C6H16Cl2N2Pd (Cc): calculated and measured properties

Volume
- calculated, r2SCAN+rVV10: 9.21 Å³/atom
- lab: 9.48 Å³/atom (100 K, diffraction)